r²SCAN+D3(BJ) predicts that MoSe$_7$TeW$_3$ (P3m1, trigonal) has a VRH shear modulus G of 37.74 GPa, a modulus of elasticity (Hill average) of 91.00 GPa, an elastic constant C$_{11}$ of 191.6 GPa, an elastic constant C$_{12}$ of 40.66 GPa and an elastic constant C$_{13}$ of 11.09 GPa.
HSEsol gives Co$_3$N (tricobalt nitride) (P6$_3$22, hexagonal) (biaxially strained by +1.6% in the (10$\bar{1}$0) plane, cell otherwise fixed) a maximum local spin moment of 1.488 μB.
DFT (PBEsol) predicts that Ga$_2$K$_2$O$_2$STe (Pmm2, orthorhombic) has a volume per atom of 22.8 Å3/atom.
Stillinger-Weber (force field) gives Cd3Zn3SeTe5 (P3m1) a bulk modulus of 51 GPa.
PET-MAD-S 1.6 (machine-learned potential) predicts that distorted 1T-niobium(IV) telluride (remark: doubtful: it includes the strain energy of another functional's geometry) has a ΔH$_f$ of -0.54 eV/atom.
DFT (r2SCAN) gives BiLuO$_7$Si$_2$ (C2, monoclinic) a volume per atom of 13.2 Å3/atom.
DFT (LDA) predicts that CGe$_3$Pb$_2$ (Cm, monoclinic) (at p = 4 GPa) has a calculated band gap of 0.00 eV.
DFT (PBEsol) gives AgC$_2$Rb (P4$_2$/mmc, tetragonal) an electron effective mass m* of 0.40 mₑ.
rVV10 predicts that chloranil (C$_6$Cl$_4$O$_2$) (+3% equibiaxial strain in (001)) has an elastic strain energy of 1.356 meV per atom and an average in-plane stress (tensile positive) of 0.407 GPa.
DFT (r2SCAN) gives AuCu$_2$In$_4$ (C2/m, monoclinic) (remark: without LO-TO splitting) a maximum zone-center phonon frequency (no LO-TO splitting) of 186 cm-1.
DFT (LDA) gives MoW6 (C2/m) a calculated band gap of 0.00 eV.
DFT (PBEsol) gives EuPRu$_2$Si (I4mm, tetragonal) a ΔH$_f$ of -0.97 eV/atom.
DFT (PBEsol) predicts that BaMgZn$_2$ (R3m, rhombohedral) (+1% axial strain in the [0001] direction) has an average DOS within approximately ±0.2 eV of the Fermi level of 0.748 states/eV per atom, a mean magnitude of the group velocity on the Fermi surface of 3.943 10⁵ m/s, an elastic strain energy of 0.332 meV per atom and a uniaxial stress (tension positive) of 0.388 GPa.
PET-OMat-S (machine-learned potential) gives half-Heusler ErNiSb (F-43m) a VRH shear modulus G of 62.58 GPa, a modulus of elasticity (Hill average) of 153.3 GPa, an elastic constant C$_{11}$ of 196.1 GPa, an elastic constant C$_{12}$ of 41.45 GPa, an elastic constant C$_{44}$ of 54.31 GPa and a Poisson's ratio (Voigt–Reuss–Hill average) of 0.225.
MACE-MPA-0 (machine-learned potential) predicts that AlCu$_4$GaMnZn (P4/mmm, tetragonal) has a bulk modulus of 112 GPa.
hybrid DFT (HSE06) predicts that Mg$_3$Sn$_3$TaZn$_3$Zr$_2$ (P$\bar{1}$, triclinic) (P$\bar{1}$ atomic arrangement with 56% mixed pairs) has an average DOS within approximately ±0.4 eV of the Fermi level of 0.355 states/eV per atom.
MS-B86bl predicts that Co$_7$Ti (P$\bar{6}$m2, hexagonal) (remark: doubtful) has a net magnetic moment μ of 1.17 Bohr magnetons per atom.
DFT (PBEsol) gives Ba$_4$Hf$_3$Se$_{10}$ (I4/mmm, tetragonal) (remark: doubtful: the gap is so narrow that the bands may be crossed or inverted) a calculated minimum vertical band gap of 0.489 eV.
DFT (PBEsol) predicts that c-trizirconium tetranitride (I$\bar{4}$3d, cubic) has a volume per atom of 10.8 Å3/atom. In the lab, Zr3N4 (I-43d) shows a volume of 10.94 Å³/atom (diffraction).
DFT (PBEsol) predicts that Ag$_5$Mn$_2$Sb (I4mm, tetragonal) has a ΔH$_f$ of 0.20 eV/atom.
hybrid DFT (HSE06) predicts that In2SnS5 (P1) has an a-axis length of 6.381 Å, a b-axis length of 6.529 Å, a unit cell dimension c of 6.849 Å, a ρ of 3.458 g cm⁻³ and an average nearest-neighbor distance of 2.391 Å.
HSE06+D3 gives C$_{14}$H$_{24}$Sn$_2$ (C2/m, monoclinic) (remark: doubtful: two programs disagree under rVV10) an electron effective mass m* of 2.38 mₑ.
r²SCAN+D3(BJ) gives Cl$_2$GeLa$_2$ (R$\bar{3}$m, rhombohedral) (+0.8% equibiaxial strain in (0001)) an elastic strain energy of 0.994 meV per atom and an average in-plane stress (tensile positive) of 0.716 GPa.
r²SCAN+rVV10 gives CaCl$_2$O$_6$ (C2/c, monoclinic) a ΔH$_f$ of -0.87 eV/atom. Experiment gives CaCl2O6 (phase not stated) a formation enthalpy of -757 kJ/mol, or -0.872 eV/atom (single crystal, 298 K).
DFT (LDA) predicts that CoPd$_5$ (Cmmm, orthorhombic) (120° spin spiral) has a net magnetic moment μ of 0.00 Bohr magnetons per atom.
DFT (PBEsol) gives InPd$_4$SbSn$_2$ (Pmm2, orthorhombic) (using the Ni$_4$InSn$_2$Sb cell parameters) an average DOS within approximately ±0.2 eV of the Fermi level of 0.349 states/eV per atom, a VRH shear modulus G of 42.93 GPa, a modulus of elasticity (Hill average) of 121.7 GPa, a Poisson's ratio (Voigt–Reuss–Hill average) of 0.417, a longitudinal acoustic velocity (polycrystalline average) of 5.087 km s⁻¹ and a polycrystalline shear wave velocity of 1.916 km s⁻¹.
hybrid DFT (HSE06) gives BiF$_9$Fe$_2$ (P321, trigonal) (using the BiCo$_2$F$_9$ cell parameters) a calculated band gap of 3.70 eV.
DD-r²SCANH gives SO$_2$ (sulfur(IV) oxide) (Aea2, orthorhombic) (at p = 0.5 GPa) a calculated minimum vertical band gap of 7.678 eV.
DFT (PBEsol) predicts that NaO$_6$Ra$_2$Re (Fm$\bar{3}$m, cubic) has a VRH shear modulus G of 48.50 GPa, a modulus of elasticity (Hill average) of 123.2 GPa, an elastic constant C$_{11}$ of 156.6 GPa, an elastic constant C$_{12}$ of 55.42 GPa and an elastic constant C$_{44}$ of 47.15 GPa.
PBEsol+DMFT predicts that Co$_2$GaHf$_2$InIr$_2$ (P$\bar{4}$m2, tetragonal) (P$\bar{4}$m2 atomic arrangement with 67% mixed pairs) has a maximum PM-phase persistent d-shell moment of 0.308 μB, a largest unscreened (instantaneous) d-shell local moment of 1.449 μB and an effective mass enhancement of 1.366.
DFT (r2SCAN) gives TaW2Mo5 (P4/mmm) an average DOS within approximately ±0.4 eV of the Fermi level of 0.450 states/eV per atom and an energy per atom referenced to the I4/mmm atomic arrangement of -1.199 meV per atom.
DFT (PBEsol) gives ErSH (P-6m2) an average DOS within approximately ±0.2 eV of the Fermi level of 1.349 states/eV per atom, a mean magnitude of the group velocity on the Fermi surface of 0.480 10⁵ m/s, a DOS spin polarization near E$_F$ of -93.52 % and a maximum local spin moment of 2.785 μB.